Calculated properties

With PBE, we obtain for L12 FeCu3 [Pm-3m] (remark: not the ground state; without LO-TO splitting) a highest zone-center phonon frequency of 240 cm⁻¹. With PBE, we obtain for WO3 [Cmcm] (remark: without LO-TO splitting) a highest zone-center phonon frequency of 968 cm⁻¹. Calculations on hcp Sc (+0.75% biaxial strain in the (10-10) plane) with MACE-MPA-0 (machine-learned potential) (remark: without LO-TO splitting) yield a highest zone-center phonon frequency of 219 cm⁻¹. When unstrained Sc (P63/mmc) is measured, the highest zone-centre phonon is 230.5 cm⁻¹ (inelastic neutron scattering). With SevenNet-0 (machine-learned potential), we obtain for orthorhombic LaO4Ta [Pmn2_1] (on the lattice of LuTaO4) (remark: without LO-TO splitting) a highest zone-center phonon frequency of 886 cm⁻¹. As measured, unstrained LaO4Ta (P21/c) has a highest zone-centre phonon of 832 cm⁻¹ (polycrystal, 97.5% dense, infrared reflectivity fit). With PBE, we obtain for orthorhombic As2InK2Na [Ibam] (on the lattice of K2NaGaAs2) (remark: without LO-TO splitting) a highest zone-center phonon frequency of 212 cm⁻¹. Calculations on La6MgInC2 [P4/mmm] with SevenNet-0 (machine-learned potential) (remark: without LO-TO splitting) yield a highest zone-center phonon frequency of 347 cm⁻¹. With LDA, we obtain for hexagonal Cl2IK3 [P-6m2] (at 4 GPa) (remark: without LO-TO splitting) a highest zone-center phonon frequency of 237 cm⁻¹. With PET-OMat-S (machine-learned potential), we obtain for orthorhombic GeSiV [F222] (remark: without LO-TO splitting) a highest zone-center phonon frequency of 396 cm⁻¹. Calculations on tetragonal NaPZn [P4/nmm] (-1.5% uniaxial strain along [001]) with PBEsol (remark: without LO-TO splitting) yield a highest zone-center phonon frequency of 300 cm⁻¹. Calculations on hcp Lu (-1.5% uniaxial strain along [0001]) with PBE (remark: without LO-TO splitting) yield a highest zone-center phonon frequency of 129 cm⁻¹. Calculations on tetragonal AsTa [I4_1md] (-3% biaxial strain in the (110) plane) with PET-OMat-S (machine-learned potential) (remark: without LO-TO splitting) yield a highest zone-center phonon frequency of 298 cm⁻¹. Experiment gives unstrained AsTa (non-centrosymmetric body-centred tetragonal, I41md) a highest zone-centre phonon of 260.9 cm⁻¹ (single crystal, 300 K, polarized Raman scattering). With PBEsol, we obtain for orthorhombic ordered Sn0.5Si0.5O2 [Cmmm] (remark: without LO-TO splitting) a highest zone-center phonon frequency of 826 cm⁻¹. With PBEsol+D3(BJ), we obtain for trigonal F3LiNa2 [P-3m1] (-1% biaxial strain in the (0001) plane) (remark: without LO-TO splitting) a highest zone-center phonon frequency of 531 cm⁻¹. With PET-OMat-S (machine-learned potential), we obtain for NbTiSi4 [F222] (remark: without LO-TO splitting) a highest zone-center phonon frequency of 416 cm⁻¹. With PET-OMat-S (machine-learned potential), we obtain for MgMnF4 [Cmmm] (remark: without LO-TO splitting) a highest zone-center phonon frequency of 473 cm⁻¹. Calculations on InAlSb2 [R3m] with PBE (remark: without LO-TO splitting) yield a highest zone-center phonon frequency of 298 cm⁻¹. With PBEsol, we obtain for trigonal ordered CuIn0.5Ga0.5O2 [P-3m1] (+1.2% uniaxial strain along [1-100]) (remark: without LO-TO splitting) a highest zone-center phonon frequency of 723 cm⁻¹. Calculations on tetragonal ordered In0.5Al0.5P0.5Sb0.5 [P-4m2] with MACE-MPA-0 (machine-learned potential) (remark: without LO-TO splitting) yield a highest zone-center phonon frequency of 349 cm⁻¹. Calculations on β-NaFeO2-type MgN2Si (+2.4% uniaxial strain along [010]) with r²SCAN (remark: without LO-TO splitting) yield a highest zone-center phonon frequency of 964 cm⁻¹. Experimentally, unstrained MgN2Si (wurtzite-derived orthorhombic, Pna21) has a highest zone-centre phonon of 1026 cm⁻¹ (powder, Raman). Calculations on tetragonal BInSb2 [P-4m2] with PBE (remark: without LO-TO splitting) yield a highest zone-center phonon frequency of 474 cm⁻¹. Calculations on rock-salt LiCl [Fm-3m] with LDA (remark: without LO-TO splitting) yield a highest zone-center phonon frequency of 229 cm⁻¹. Experiment gives LiCl (Fm-3m) a highest zone-centre phonon of 201 cm⁻¹ (film, far-infrared transmission). With rigid-ion Morse (force field), we obtain for ZrGeSi2O8 [Imm2] (remark: without LO-TO splitting) a highest zone-center phonon frequency of 1086 cm⁻¹. Calculations on willemite-II Si3N4 [I-43d] (at 4 GPa) with PBEsol (remark: without LO-TO splitting) yield a highest zone-center phonon frequency of 939 cm⁻¹. Measurements on Si3N4 (P63/m) at ambient pressure find a highest zone-centre phonon of 1047 cm⁻¹ (Raman). Calculations on tetragonal NbP [I4_1md] (+1.5% biaxial strain in the (001) plane) with PBEsol (remark: without LO-TO splitting) yield a highest zone-center phonon frequency of 387 cm⁻¹. Experimentally, unstrained NbP (non-centrosymmetric body-centred tetragonal (NbAs type), I41md) has a highest zone-centre phonon of 389.2 cm⁻¹ (single crystal, 300 K, polarized micro-Raman). Calculations on Sn3N4 [I-43d] with PBE (remark: without LO-TO splitting) yield a highest zone-center phonon frequency of 681 cm⁻¹. Calculations on Y2InGaO6 [R3] with PBEsol (remark: without LO-TO splitting) yield a highest zone-center phonon frequency of 609 cm⁻¹. With PBEsol+U, we obtain for perovskite F3KNi (+1.5% biaxial strain in the (001) plane, other dimensions held) (remark: not the ground state; without LO-TO splitting) a highest zone-center phonon frequency of 461 cm⁻¹. Experiment gives unstrained F3KNi (cubic perovskite, Pm-3m) a highest zone-centre phonon of 446 cm⁻¹ (infrared-active stretching mode, infrared spectroscopy). Calculations on tetragonal LaNaO6Pb2 [P4/mmm] with MACE-MPA-0 (machine-learned potential) (remark: without LO-TO splitting) yield a highest zone-center phonon frequency of 600 cm⁻¹. Calculations on rhombohedral ordered Mg0.5Zn0.5Se [R-3m] (+1% uniaxial strain along [0001]) with PBE (remark: without LO-TO splitting) yield a highest zone-center phonon frequency of 257 cm⁻¹. With PET-OMat-S (machine-learned potential), we obtain for monoclinic Si4TaTi2Zr [Pm] (remark: without LO-TO splitting) a highest zone-center phonon frequency of 432 cm⁻¹. Calculations on rhombohedral CuLiO6Pt2 [R32] with MACE-MPA-0 (machine-learned potential) (remark: without LO-TO splitting) yield a highest zone-center phonon frequency of 593 cm⁻¹. Calculations on cubic Ga4N3P [P-43m] (at 15 GPa) with GFN1-xTB (tight binding) (remark: without LO-TO splitting) yield a highest zone-center phonon frequency of 489 cm⁻¹.